Simulation summary

PBEsol run on Cu2InGaS4 (I-4), on the lattice of Cu2InGaSe4 finished: calculated band gap = 0.00 eV
PBEsol run on CaLaPd4Ge4 (C2/m) finished: density of states within about 0.2 eV of the Fermi level = 0.546 states/eV per atom
PW91 run on Pb4S3Se (R-3m), at 1.5 GPa finished: volume = 27.4 Å³ per atom
optB88-vdW run on trigonal Hf2TiO6 (P-3m1) finished: hole mass (harmonic mean over directions) = 0.726 m_e
PBEsol run on HfZrSe3Te, two-dimensional structure, in-plane εxx = εyy = -0.5% finished: work function = 5.02 eV
PBEsol run on tetragonal CaFe2As2 (I4/mmm), using the BaFe2As2 cell parameters finished: density of states within about 0.2 eV of the Fermi level = 0.873 states/eV per atom, spin polarisation near the Fermi level = -32.72 %, largest spin moment on one atom = 2.622 μB [expt.: unstrained CaFe2As2 (I4/mmm): ordered moment = 0.8 μB (for Fe)]
LDA run on InI, two-dimensional structure finished: ionization potential = 4.83 eV
GFN1-xTB (tight binding) run on Ge-III finished: volume = 22.4 Å³ per atom [expt.: volume = 20.45 Å³/atom (diffraction)]
revPBE run on Ge3Sn3N8 (R-3m) finished: mean electron effective mass = 0.13 electron masses
PBE run on cubic WO3 (Pm-3m), (111) in-plane biaxial strain of +1.6%, no out-of-plane cell relaxation finished: energy relative to the unstrained cell = 10.59 meV/atom, mean in-plane stress, positive in tension = 7.737 GPa
PBE0@PBE run on trigonal MoSeTe (P-3m1) finished: calculated band gap = 1.53 eV
PBEsol run on ZrS2, two-dimensional structure finished: electron affinity = 5.34 eV